HfSnS2Se2 (space group #156), -0.75% uniaxial strain along [11-20] by r2SCAN+D3(BJ) (remark: without LO-TO splitting) => maximum zone-center phonon frequency (no LO-TO splitting) 334 cm⁻¹
TiTa2WCo8 (space group #156) by MACE-MPA-0 (machine-learned potential) (remark: without LO-TO splitting) => maximum zone-center phonon frequency (no LO-TO splitting) 336 cm⁻¹
dhcp Al (space group P63/mmc), +1% biaxial strain in the (0001) plane by MEAM (force field) (remark: without LO-TO splitting) => maximum zone-center phonon frequency (no LO-TO splitting) 310 cm⁻¹
GeScGaSe4 (space group #119) by PET-OMat-S (machine-learned potential) (remark: without LO-TO splitting) => maximum zone-center phonon frequency (no LO-TO splitting) 244 cm⁻¹
MgPb2TeO6 (space group #225), +0.5% biaxial strain in the (001) plane by CHGNet 0.3.0 (machine-learned potential) (remark: without LO-TO splitting) => maximum zone-center phonon frequency (no LO-TO splitting) 717 cm⁻¹ [measured: unstrained MgPb2TeO6 (Fm-3m): highest zone-centre phonon = 761 cm⁻¹ (powder, Raman)]
elpasolite Cs2LiLaCl6 by DFT (PBE) (remark: without LO-TO splitting) => maximum zone-center phonon frequency (no LO-TO splitting) 262 cm⁻¹
tetragonal CsO2 (space group #139), -1% biaxial strain in the (001) plane by DFT (LDA) (remark: without LO-TO splitting) => maximum zone-center phonon frequency (no LO-TO splitting) 1204 cm⁻¹ [measured: unstrained CsO2 (I4/mmm): highest zone-centre phonon = 1137 cm⁻¹ (300 K, Raman)]
GaAlNP (space group #156) by DFT (PBEsol) (remark: without LO-TO splitting) => maximum zone-center phonon frequency (no LO-TO splitting) 543 cm⁻¹
BaSrTi2O6 (space group #225) by MACE-MPA-0+D3(BJ) (machine-learned potential) (remark: without LO-TO splitting) => maximum zone-center phonon frequency (no LO-TO splitting) 783 cm⁻¹
Sr2CaMoO6 (space group I4/m) by DFT (PBEsol) (remark: without LO-TO splitting) => maximum zone-center phonon frequency (no LO-TO splitting) 793 cm⁻¹
SnSeTe (space group #160), on the lattice of MoSeTe by PBE+D3(BJ) (remark: without LO-TO splitting) => maximum zone-center phonon frequency (no LO-TO splitting) 178 cm⁻¹
MgZnZr2O6 (space group Cm) by rigid-ion Morse (force field) (remark: without LO-TO splitting) => maximum zone-center phonon frequency (no LO-TO splitting) 817 cm⁻¹
Ta6AuPd (space group #200) by SevenNet-l3i5 (machine-learned potential) (remark: without LO-TO splitting) => maximum zone-center phonon frequency (no LO-TO splitting) 199 cm⁻¹
HfTi3Se8 (space group Cmmm) by MACE-MPA-0 (machine-learned potential) (remark: without LO-TO splitting) => maximum zone-center phonon frequency (no LO-TO splitting) 190 cm⁻¹
BaPbHf2O6 (space group #123) by DFT (PBEsol) (remark: without LO-TO splitting) => maximum zone-center phonon frequency (no LO-TO splitting) 762 cm⁻¹
BiSbSe2Te, sheet, -2% biaxial strain in its plane by PET-OMat-S (machine-learned potential) (remark: without LO-TO splitting) => maximum zone-center phonon frequency (no LO-TO splitting) 189 cm⁻¹